First-principles data

MgGeP2 (I-42d), temperature: 300 | r2SCAN meta-GGA | c-axis κ_lat at 300 K from first-principles Boltzmann transport (r²SCAN): 25.87 W/m·K | lattice thermal conductivity enhancement on isotopic purification at 300 K (r2SCAN): 5.6 %
SiPN3 (P2_1, monoclinic) | r2SCAN meta-GGA | calculated Eg: 4.92 eV
AuBTe2 (I-42d, tetragonal) | HSE06+D3 | average volume per atom: 22.6 Å³ per atom
WIrGe3 (P-4c2, tetragonal) | r2SCAN+rVV10 (remark: the magnetic order is undecided) | site magnetic moment (max.): 0.43 μ_B | magnetization: 0.09 T | magnitude of the spin polarization at the Fermi level: 17 % | energy of the lowest non-ferromagnetic order relative to the ferromagnetic state: 1 meV per magnetic atom
Ag3CuSi2Te6 (P-1, triclinic) | r2SCAN+rVV10 | mass per unit volume: 5.68 g cm⁻³ | energy above the convex hull of competing phases: 42 meV per atom | cohesion energy: 3.22 eV atom⁻¹
CaO (calcium oxide) (P6_3/mmc, hexagonal), temperature: 300, grain: 20 | Boltzmann equation in PET-MAD, on a structure that the potential relaxed and DFT didn't | proportion of lattice thermal conductivity due to interband phonon tunnelling at 300 K (Boltzmann transport, machine-learned interatomic potential): 2.92 % | four-phonon scattering fraction for heat-carrying phonons at 300 K (BTE, MLIP): 8.9 % | MLIP-BTE mean free path Λ50 at 50% thermal conductivity accumulation at 300 K: 14.1 nm | κL along a at 300 K (MLIP, BTE): 14.54 W/m·K | κ_lat along the b axis at 300 K from the phonon Boltzmann equation with a machine-learned potential: 14.54 W/m·K | c-axis lattice thermal conductivity at 300 K from the Boltzmann transport equation with a machine-learned potential: 12.62 W/m·K [experiment: CaO (Fm-3m): thermal conductivity = 30 W/(m K) (300 K)]
calcite-type vanadium borate (R-3c, rhombohedral), temperature: 300 | HSE06 hybrid DFT | relative contribution of four-phonon processes to the scattering of heat-carrying modes at 300 K, from the Boltzmann transport equation with HSE06: 3.2 % | HSE06 BTE mean free path Λ50 at 50% thermal conductivity accumulation at 300 K: 45.2 nm | relative increase in HSE06 κph at T = 300 K with all elements monoisotopic: 0.9 %
YSbSe3 (Pnma, orthorhombic) | r2SCAN with the gap of HSE06, with independent particles | maximum refractive index over all polarization directions at a wavelength of 1310 nm: 3.58